We ran HSE06 hybrid DFT on LaRhNiAl$_{2}$ (100) (P4/nmm) (6.4 Å slab) and found that its calculated band gap is 0.0 eV.

When Ni$_{2}$Ga$_{2}$Al (11$\bar{2}$0) (P$\bar{3}$m1) (4.0 Å slab) is calculated with HSE06 hybrid DFT, the calculated band gap is 0.0 eV.

When Y2Pt10AlGa3 (Amm2) is calculated with SOGGA11, the calculated band gap is 0.0 eV.

When CdPtSi (Pnma) is calculated with HSE06 hybrid DFT, the calculated band gap is 0.0 eV.

We ran r2SCAN meta-GGA on CoNi$_{5}$Al$_{9}$ (R3) and found that its calculated band gap is 0.0 eV.

When La$_{3}$Y$_{2}$ (10$\bar{1}$1) (R$\bar{3}$m) (9.3 Å slab) is calculated with HSE06 hybrid DFT, the calculated band gap is 0.0 eV.

We ran HSEsol on C40 TaSi$_{2}$ (11$\bar{2}$0) (7.9 Å slab) and found that its calculated band gap is 0.0 eV. Measurements on bulk TaSi2 (P6422) find a band gap of 0 eV (a metal, no gap).

We ran LMBJ on chalcopyrite CdSiAs$_{2}$ and found that its calculated band gap is 1.5 eV. In the lab, CdSiAs2 (I-42d) shows a band gap of 1.6 eV (chalcopyrite, 298 K).

When FeNi$_{5}$ (010) (Cmmm) (15.6 Å slab) is calculated with HSEsol, the calculated band gap is 0.0 eV.

We ran HSEsol on NbVSi (001) (Pnma) (11.8 Å slab) and found that its calculated band gap is 0.0 eV.

We ran HISS on Ti$_{4}$W (010) (P2$_{1}$/m) (6.9 Å slab) and found that its calculated band gap is 0.0 eV.

When Cd$_{5}$Se$_{4}$Te (I$\bar{4}$) is calculated with HSE06 hybrid DFT, the calculated band gap is 1.4 eV. In the lab, CdSe0.8Te0.2 (alloy, P63mc) shows a band gap of 1.56 eV (film, optical absorption).